* NaAg₃S₂ (space group Fd3̄m): r2SCAN+rVV10 volume 19.3 Å³ per atom [lab value: volume = 19.66 Å³/atom (diffraction)]
* Mo3S4 (space group Amm2): r2SCAN volume 18.5 Å³ per atom [lab value: Mo3S4 (R-3): volume = 18.99 Å³/atom (diffraction)]
* Na4SiO4 (space group P-1): r2SCAN volume 12.6 Å³ per atom [lab value: volume = 12.71 Å³/atom (diffraction)]
* Ru₂HfGe (space group Fm3̄m): PBE volume 15.3 Å³ per atom